We ran MACE-MPA-0 (machine-learned potential) on orthorhombic Pd2Ni5 (Immm) (remark: without LO-TO splitting) and found that its highest phonon wavenumber at q = 0 (without LO–TO splitting) is 235 cm⁻¹. When alpha-SnO (P4/nmm) (-2.25% biaxial strain in the (001) plane) is calculated with PBE+D3 (remark: without LO-TO splitting), the highest phonon wavenumber at q = 0 (without LO–TO splitting) is 510 cm⁻¹. When zinc blende cadmium telluride is calculated with DFT-PBEsol (remark: without LO-TO splitting), the highest phonon wavenumber at q = 0 (without LO–TO splitting) is 142 cm⁻¹. When it is measured, the highest zone-centre phonon is 141 cm⁻¹ (Raman scattering). When trigonal Pb4HgSnTe6 (P-3m1) is calculated with DFT-PBE (remark: without LO-TO splitting), the highest phonon wavenumber at q = 0 (without LO–TO splitting) is 121 cm⁻¹. We ran PET-OMat-S (machine-learned potential) on NaCs3BrICl2 (P4/mmm) (remark: without LO-TO splitting) and found that its highest phonon wavenumber at q = 0 (without LO–TO splitting) is 114 cm⁻¹. When InTe (P63/mmc) (-3.6% biaxial strain in the (0001) plane) is calculated with PBE+D3(BJ) (remark: without LO-TO splitting), the highest phonon wavenumber at q = 0 (without LO–TO splitting) is 213 cm⁻¹. When Li2PdO2 (Immm) (+3% biaxial strain in the (100) plane) is calculated with DFT-PBE (remark: without LO-TO splitting), the highest phonon wavenumber at q = 0 (without LO–TO splitting) is 522 cm⁻¹. When W2S3Te (Pmc21) (-3.6% uniaxial strain along [100]) is calculated with PBE+D3(BJ) (remark: without LO-TO splitting), the highest phonon wavenumber at q = 0 (without LO–TO splitting) is 418 cm⁻¹. We ran PBE+D3(BJ) on PbSiAs2 (R3m) (-1.5% biaxial strain in the (0001) plane) (remark: without LO-TO splitting) and found that its highest phonon wavenumber at q = 0 (without LO–TO splitting) is 427 cm⁻¹. We ran RPBE on cubic AlSb (aluminum antimonide) (F-43m) (remark: without LO-TO splitting) and found that its highest phonon wavenumber at q = 0 (without LO–TO splitting) is 300 cm⁻¹. Experiment gives it a highest zone-centre phonon of 319 cm⁻¹ (infrared reststrahlen reflectivity). We ran DFT-PBEsol on tetragonal YPaO4 (I41/amd) (remark: without LO-TO splitting) and found that its highest phonon wavenumber at q = 0 (without LO–TO splitting) is 655 cm⁻¹. We ran PET-OMat-S (machine-learned potential) on hexagonal CrFePt2P2 (P-62m) (remark: without LO-TO splitting) and found that its highest phonon wavenumber at q = 0 (without LO–TO splitting) is 411 cm⁻¹. When ScHO2 (Cmc21) (at 6 GPa) is calculated with r²SCAN+D3(BJ) (remark: without LO-TO splitting), the highest phonon wavenumber at q = 0 (without LO–TO splitting) is 2949 cm⁻¹. When rhombohedral NiClI (R3m) (pressure: 1 GPa) is calculated with PBE+D3(BJ) (remark: without LO-TO splitting), the highest phonon wavenumber at q = 0 (without LO–TO splitting) is 226 cm⁻¹. We ran PET-OMat-S (machine-learned potential) on cubic TiCoBi (F-43m) (remark: without LO-TO splitting) and found that its highest phonon wavenumber at q = 0 (without LO–TO splitting) is 229 cm⁻¹. We ran PET-OMat-S (machine-learned potential) on δ′-NbN (P63/mmc) (-0.5% biaxial strain in the (0001) plane) (remark: without LO-TO splitting) and found that its highest phonon wavenumber at q = 0 (without LO–TO splitting) is 646 cm⁻¹. We ran revPBE on trigonal Rb4PtPdC4 (P-3m1) ((0001) in-plane biaxial strain of +3%) (remark: without LO-TO splitting) and found that its highest phonon wavenumber at q = 0 (without LO–TO splitting) is 1791 cm⁻¹. When hexagonal TiAl (titanium aluminide) (P-6m2) (pressure: 8 GPa) is calculated with SevenNet-0 (machine-learned potential) (remark: without LO-TO splitting), the highest phonon wavenumber at q = 0 (without LO–TO splitting) is 269 cm⁻¹. When rock-salt LaSb (Fm-3m) (+1% biaxial strain in the (001) plane) is calculated with PET-OMat-S (machine-learned potential) (remark: without LO-TO splitting), the highest phonon wavenumber at q = 0 (without LO–TO splitting) is 112 cm⁻¹. When InBN2 (P-4m2) is calculated with revTPSS (remark: without LO-TO splitting), the highest phonon wavenumber at q = 0 (without LO–TO splitting) is 870 cm⁻¹. When a 2D sheet of Sb2SeTe2 is calculated with DFT-PBE (remark: without LO-TO splitting), the highest phonon wavenumber at q = 0 (without LO–TO splitting) is 178 cm⁻¹. We ran PET-OMat-S (machine-learned potential) on tetragonal Cu2ZnPbS4 (I-4) (remark: without LO-TO splitting) and found that its highest phonon wavenumber at q = 0 (without LO–TO splitting) is 283 cm⁻¹. When InGaSe2 (I222) is calculated with RPBE (remark: without LO-TO splitting), the highest phonon wavenumber at q = 0 (without LO–TO splitting) is 233 cm⁻¹. We ran PET-OMat-S (machine-learned potential) on tetragonal PtSi (platinum silicide) (P4/nmm) (remark: without LO-TO splitting) and found that its highest phonon wavenumber at q = 0 (without LO–TO splitting) is 373 cm⁻¹.